First-principles data

- InNiNb4C2 (P-6m2, no. 187), neutral niobium interstitial (Nb_i), 32-site supercell: HSE density of states N(E) averaged over approximately E_F ± 0.4 eV 0.406 states/eV per atom
- Mg2RuSn (P63/mmc): MS-B86bl density of states N(E) averaged over approximately E_F ± 0.2 eV 0.595 states/eV per atom
- Ag3LaSb2(10-10) surface (P-3m1, no. 164), t_film = 12.0 Å: HSE vacuum work function 4.23 eV
- CoSc2SiGe (C2/m, no. 12): GGA-PBEsol transverse acoustic velocity v_T in polycrystalline form 3.929 km/s, Debye characteristic temperature from elastic data 514.5 K
- W3TaS5Te3 (Pm, no. 6), sulfur-site phosphorus (P_S) (site 2 of 5), 1 of 10 replaced: HSE density of states N(E) averaged over approximately E_F ± 0.4 eV 0.282 states/eV per atom
- wurtzite ZnTe (P63mc): HSE theoretical largest E_g near the Fermi energy 2.338 eV, theoretical occupied-unoccupied gap 2.338 eV [expt.: ZnTe (P63mc): band gap = 2.3 eV (nanostructure, micro-photoluminescence of single nanowires at room temperature)]
- Fe2RuZr3 (P4/mmm, no. 123), neutral ruthenium vacancy defect (Vac_Ru), 24-site supercell: GGA-PBEsol density of states N(E) averaged over approximately E_F ± 0.4 eV 0.669 states/eV per atom, spin polarization near E_F 11.41 %, M_tot per cell 1.514 μB, maximum atom-resolved spin moment 0.443 μB
- Zn3Ni2Ca (P6/mmm, no. 191), zinc-site tin (Sn_Zn) (site 1 of 2), 11.1% Sn-doped: GGA-PBEsol density of states N(E) averaged over approximately E_F ± 0.4 eV 0.518 states/eV per atom
- strontium carbonate(010) surface (P21/m, no. 11), t_film = 10.1 Å: HSE theoretical band-gap energy 5.66 eV
- double perovskite Cs2NaFeCl6 (Fm-3m), neutral Cl vacancy, 30-atom cell: r2SCAN+rVV10 M_tot per cell 14 μB, maximum atom-resolved spin moment 4.018 μB
- Sc2Se3, Cd substituting for Sc in a sheet, 1 in 14: TASK (remark: doubtful) vacuum work function 6.96 eV
- AlCu4Sr2Ge3 (P-4m2, no. 115), neutral germanium vacancy defect (Vac_Ge) (4-fold site), 30-site supercell: HSE density of states N(E) averaged over approximately E_F ± 0.4 eV 0.387 states/eV per atom
- Cs2PtCl4 (P4/mmm), neutral Cl vacancy, 28-atom cell: DD-RSH-CAM theoretical largest E_g near the Fermi energy 4.989 eV, theoretical occupied-unoccupied gap 4.989 eV, M_tot per cell 1 μB, maximum atom-resolved spin moment 0.635 μB
- Mg3Ga (Pmmn), neutral Mg vacancy (site 1 of 2), 32-atom cell: r²SCAN (remark: doubtful: the cell, or its vacuum, may be too small for this result) average nearest-neighbor outward relaxation at the defect site -0.199 Å, largest atomic shift in the host crystal 1.027 Å
- VNiSi (Pnma), (010) surface, 3.5 Å film: GGA-PBEsol density of states N(E) averaged over approximately E_F ± 0.2 eV 0.920 states/eV per atom, spin polarization near E_F -7.26 %, maximum atom-resolved spin moment 0.641 μB
- IrMo(110) surface (P4/mmm, no. 123), t_film = 5.8 Å: HSE vacuum work function 4.67 eV